Mn3Pt in Pm-3m was studied in HISS, where its total magnetic moment per atom equals 3.37 μB/atom. Within hybrid DFT (HSE06), zinc blende MnO is found to have a total magnetic moment per atom of 2.50 μB/atom. Within HLE17, Bi2 Co1 O6 in P-31m is found to have a total magnetic moment per atom of 0.33 μB/atom. As1 Ti1 in P-6m2 (biaxially strained by -3% in the (0001) plane) was studied in DFT (r2SCAN), where its total magnetic moment per atom equals 0.43 μB/atom. Within rVV10, Al2 Co3 V1 in P4/mmm (at the lattice parameters of ZrCo3Al2) is found to have a total magnetic moment per atom of 0.38 μB/atom. Within LAK, C6 Mn2 P6 Ru1 in P-31m (remark: not the ground state) is found to have a total magnetic moment per atom of 0.67 μB/atom. MnPtO4 in I41md was studied in DFT (r2SCAN), where its total magnetic moment per atom equals 0.00 μB/atom. Co1 Mo1 Nb2 in P4/mmm (+2.4% uniaxial strain parallel to [001]) was studied in DFT-PBEsol, where its total magnetic moment per atom equals 0.22 μB/atom. Mn1 Na2 S1 Sn1 Te3 in Cm was studied in PBEsol+SOC, where its total magnetic moment per atom equals 0.53 μB/atom. Within v2-sregTM, Ca1 Co1 Sn1 in P4/nmm is found to have a total magnetic moment per atom of 0.33 μB/atom. Within r2SCAN+SOC, Fe2 Ga1 Zr1 in Fm-3m is found to have a total magnetic moment per atom of 1.17 μB/atom. Within DFT (r2SCAN), Br6 Mo1 Na2 in R-3 (-3% uniaxial strain parallel to [11-20]) is found to have a total magnetic moment per atom of 0.22 μB/atom. Within DFT (LDA), Co2 Cu2 Ni1 Pt1 in P4/mmm (biaxially strained by +1% in the (001) plane) is found to have a total magnetic moment per atom of 0.65 μB/atom. layered perovskite Sr2VO4 (biaxially strained by +3% in the (001) plane) was studied in r2SCAN+SOC, where its total magnetic moment per atom equals 0.14 μB/atom. Within r2SCAN+rVV10, F6 Fe1 Ta1 in Fm-3m (+2% uniaxial strain parallel to [001]) is found to have a total magnetic moment per atom of 0.38 μB/atom. Within DFT-PBEsol, Cd5 Co1 La1 in P4/mmm is found to have a total magnetic moment per atom of 0.18 μB/atom. Co1 Ni1 Si2 in P4mm (at the lattice parameters of PtNiSi2) was studied in rMS-RPBEl, where its total magnetic moment per atom equals 0.19 μB/atom. Within LDA+SOC, Ba1 F6 Ru1 in R-3m is found to have a total magnetic moment per atom of 0.25 μB/atom. Within hybrid DFT (HSE06), AlB2-type CrB2 in P6/mmm (+0.75% [1-100]/[11-20] shear strain) is found to have a total magnetic moment per atom of 0.78 μB/atom. Within DFT-PBEsol, F6 Ga1 Ni1 in R-3 is found to have a total magnetic moment per atom of 0.12 μB/atom. Within hybrid DFT (HSE06), MnZn12 in Im-3 is found to have a total magnetic moment per atom of 0.31 μB/atom. Within BEEF-vdW, Ga1 Ge1 Mn1 in P4/nmm (-0.8% uniaxial strain parallel to [100]) is found to have a total magnetic moment per atom of 0.73 μB/atom. In experiments on unstrained Ga1 Ge1 Mn1 (P4/nmm), the saturation moment per atom is 0.5533 μB (4.2 K, saturation magnetization). Within DFT (LDA), Cr1 Se2 Ti1 in P-31m (remark: doubtful) is found to have a total magnetic moment per atom of 0.54 μB/atom. CrHfAs2 in P-3m1 (+2% biaxial strain in the (0001) plane) was studied in r2SCAN+SOC, where its total magnetic moment per atom equals 0.00 μB/atom.